| crystal | space group | theory | remark | heat of formation [eV atom⁻¹] | expt. |
|---|---|---|---|---|---|
| Mg3Sc4Al | P4/mmm | r²SCAN | - | -0.2 | - |
| Ag2Ti | I4/mmm | AM05 | doubtful: it includes the strain energy of another functional's geometry | 0.0 | - |
| Zr2GaC | P63/mmc | N12 | - | -0.8 | - |
| V3CoIr2 | C2/m | HSE | - | -0.3 | - |
| AlFeGa | Fdd2 | r²SCAN | - | -0.1 | - |
| Ti2AgB2 | Cmmm | RPA@r2SCAN | - | -0.6 | - |
| Cd2HgS3SeZn | Pm | GGA-PBEsol | - | -0.5 | - |
| LiMg2Ni | P4/mmm | PET-OMat-S (machine-learned potential) | - | -0.1 | - |
| CdS3Se2Zn4 | R3m | LDA | - | -0.8 | - |
| Cu5Ti | Cmmm | MACE-MPA-0 (machine-learned potential) | - | 0.0 | - |
| AlGaPSb | Pmc21 | MS2 | doubtful: it includes the strain energy of another functional's geometry | -0.3 | - |
| CdMgO3Zn | P63mc | r²SCAN | - | -1.8 | - |
| Ga2NbNi8Ti | P-1 | r²SCAN | - | -0.3 | - |
| Bi2MgO6 | P-31m | r²SCAN | - | -1.3 | - |
| AlCa3Ga2O14Si2Ta | C2 | GGA-PBEsol | - | -2.8 | - |
| AuMg4Sn | I422 | AM05+SOC | doubtful: it includes the strain energy of another functional's geometry | -0.2 | - |
| MoPt2-type VPt2 | Immm | vdW-DF-cx | - | -0.6 | formation enthalpy -111.6 kJ/mol (direct synthesis calorimetry at 1473 K) |
| ordered In0.625Ga0.375As | R3m | HSE | - | -0.4 | - |
| AsN2SZr4 | P-6m2 | HSE | doubtful: it includes the strain energy of another functional's geometry | -1.6 | - |
| B3O6P | C2 | revTPSS | doubtful: it includes the strain energy of another functional's geometry | -2.1 | - |
| CaSb | P63/mmc | TM | - | -0.9 | - |
| AsIn3NP | Imm2 | GGA-PBEsol | - | 0.0 | - |
| Ba2GaNi3 | Pmm2 | optB88-vdW | doubtful: it includes the strain energy of another functional's geometry | -0.2 | - |
| AuLi3 | Fm-3m | r²SCAN | - | -0.4 | - |